Computed values

We ran WC on B2 barium telluride and found that its average volume per atom is 36.4 Å³ per atom. As measured, BaTe (Fm-3m) has a volume of 42.62 Å³/atom (diffraction). We ran optPBE-vdW on CrGaS<sub>3</sub> (Cmc2<sub>1</sub>, no. 36) and found that its average volume per atom is 20.0 Å³ per atom. We ran rSCAN on BeO (F-43m) and found that its average volume per atom is 6.8 Å³ per atom. In the lab, BeO (P63mc) shows a volume of 6.90 Å³/atom (diffraction). When chalcopyrite-type zinc tin antimonide (+0.75% (110) biaxial strain) is calculated with DFT (PBEsol), the average volume per atom is 31.3 Å³ per atom. We ran DFT (PBEsol) on Ag<sub>2</sub>CuGaF<sub>6</sub> (C2/m, no. 12) and found that its average volume per atom is 13.4 Å³ per atom. We ran DFT (PBEsol) on ordered Sc<sub>0.25</sub>Ga<sub>0.25</sub>Al<sub>0.5</sub>N (Cmmm, no. 65) (under 16 GPa) and found that its average volume per atom is 8.8 Å³ per atom. We ran r2SCAN meta-GGA on In<sub>2</sub>Al<sub>2</sub>N<sub>3</sub>Sb (Pm, no. 6) and found that its average volume per atom is 16.6 Å³ per atom. We ran MACE-MPA-0 (machine-learned potential) on SnPb<sub>3</sub>Ge<sub>4</sub>Si<sub>4</sub> (P1, no. 1) and found that its average volume per atom is 26.9 Å³ per atom. When Ag<sub>2</sub>ZnHfTe<sub>4</sub> (I-4, no. 82) is calculated with r2SCAN meta-GGA, the average volume per atom is 32.1 Å³ per atom. When CdZn<sub>2</sub>SSe<sub>2</sub> (Imm2, no. 44) is calculated with WC, the average volume per atom is 22.9 Å³ per atom. When Ra2LaPO6 (Fm-3m) is calculated with r2SCAN meta-GGA, the average volume per atom is 14.4 Å³ per atom. We ran optB88-vdW on cubic barium fluoride (-0.8% (110) biaxial strain) and found that its average volume per atom is 19.6 Å³ per atom. When unstrained BaF2 (Fm-3m) is measured, the volume is 19.86 Å³/atom (diffraction).